Benchmark for Ba3BiRu2O9 (C2/c)

Volume. Calculations give 15.11 Å³/atom with DFT (r2SCAN). Experiment gives 15.02 Å³/atom (293 K, diffraction).